Ti3NiS6 (P-31c): theory against experiment

Lattice constant a. Calculations give 5.882 Å with r2SCAN meta-GGA. Experiment gives 5.88 Å (diffraction).

Volume. Calculations give 17.15 Å³/atom with r2SCAN meta-GGA. Experiment gives 16.95 Å³/atom (diffraction).

Lattice constant c. Calculations give 11.29 Å with r2SCAN meta-GGA. Measurements give 11.32 Å (diffraction).